Formula	Space group	Functional	Remark	Result	measured
brezinaite (Cr3S4)	C2/m, No. 12	DFT (r2SCAN)	-	max. atomic moment 3.19 μ_B; saturation magnetization 0.00 T; absolute value of the spin polarization at E_F 0.00 %; magnetic energy difference ΔE = E_other − E_FM (lowest-energy other order) -11 meV per magnetic atom	ordered moment = 2.3 μB (monoclinic, for Cr, neutron diffraction)
LiNiO2	C2/m, No. 12	DFT (r2SCAN)	the magnetic order is undecided	max. atomic moment 0.84 μ_B; absolute value of the spin polarization at E_F 100 %	-
Mn2Ni	I4/mmm, No. 139	DFT (r2SCAN)	-	max. atomic moment 3.73 μ_B; saturation magnetization 0.00 T; absolute value of the spin polarization at E_F 0.00 %; magnetic energy difference ΔE = E_other − E_FM (lowest-energy other order) -137 meV per magnetic atom	-
Ru3SiV2	Cmmm, No. 65	DFT (r2SCAN)	-	max. atomic moment 1.08 μ_B; saturation magnetization 0.25 T; absolute value of the spin polarization at E_F 59 %; magnetic energy difference ΔE = E_other − E_FM (lowest-energy other order) 11 meV per magnetic atom	-
O5Rb4Ru	C2, No. 5	DFT (r2SCAN)	-	max. atomic moment 0.87 μ_B; saturation magnetization 0.00 T	-
O4PrSrV	I4mm, No. 107	hybrid DFT (HSE06)	4f moments left out	max. atomic moment 1.43 μ_B; saturation magnetization 0.00 T; magnetic energy difference ΔE = E_other − E_FM (lowest-energy other order) -69 meV per magnetic atom	-
cupromolybdite (Cu3Mo2O9)	-	r2SCAN+U	-	max. atomic moment 0.73 μ_B; saturation magnetization 0.00 T; magnetic energy difference ΔE = E_other − E_FM (lowest-energy other order) -10 meV per magnetic atom	ordered moment = 0.74 μB (for Cu, the largest of the copper sites' moments, at 1.6 K, by neutron diffraction, on a powder)
Cu3NiO6	Cmmm, No. 65	DFT (r2SCAN)	the magnetic order is undecided	max. atomic moment 0.95 μ_B; saturation magnetization 0.26 T; absolute value of the spin polarization at E_F 7 %; magnetic energy difference ΔE = E_other − E_FM (lowest-energy other order) -2 meV per magnetic atom	-
FeO7P2Sr	P2_1/c, No. 14	r2SCAN+U	-	max. atomic moment 3.40 μ_B; saturation magnetization 0.00 T; magnetic energy difference ΔE = E_other − E_FM (lowest-energy other order) -1 meV per magnetic atom	-
Al3Fe4Si	P4/mmm, No. 123	DFT (r2SCAN)	-	max. atomic moment 2.56 μ_B; saturation magnetization 0.00 T; absolute value of the spin polarization at E_F 0.00 %; magnetic energy difference ΔE = E_other − E_FM (lowest-energy other order) -28 meV per magnetic atom	-
Co4Ge7Sc4	I4/mmm, No. 139	DFT (r2SCAN)	-	max. atomic moment 0.77 μ_B; saturation magnetization 0.00 T; absolute value of the spin polarization at E_F 0.00 %; magnetic energy difference ΔE = E_other − E_FM (lowest-energy other order) -10 meV per magnetic atom	-
K3O8V3	P-3m1, No. 164	r2SCAN+U	-	max. atomic moment 1.48 μ_B; saturation magnetization 0.00 T; magnetic energy difference ΔE = E_other − E_FM (lowest-energy other order) -4 meV per magnetic atom	-
Sc3Zr2In3	Immm	DFT (r2SCAN)	the magnetic order is undecided	max. atomic moment 0.36 μ_B; saturation magnetization 0.00 T; absolute value of the spin polarization at E_F 0.00 %; magnetic energy difference ΔE = E_other − E_FM (lowest-energy other order) -4 meV per magnetic atom	-
AlIrLa4	F-43m, No. 216	DFT (r2SCAN)	the magnetic order is undecided	max. atomic moment 0.16 μ_B; saturation magnetization 0.03 T; absolute value of the spin polarization at E_F 32 %; magnetic energy difference ΔE = E_other − E_FM (lowest-energy other order) 3 meV per magnetic atom	-
Ti2Mn3Ge	P63/mmc	DFT (r2SCAN)	the magnetic order is undecided	max. atomic moment 2.62 μ_B; saturation magnetization 0.14 T; absolute value of the spin polarization at E_F 29 %	-
Lu2O7V2	P-1, No. 2	r2SCAN+U	-	max. atomic moment 1.24 μ_B; saturation magnetization 0.15 T; magnetic energy difference ΔE = E_other − E_FM (lowest-energy other order) 1 meV per magnetic atom	Lu2O7V2 (Fd-3m): ordered moment = 0.97 μB (powder, for V, 5 K, SQUID saturation moment per V), net moment = 0.176 μB/atom (at 5 K, by magnetisation measurements, on a polycrystal)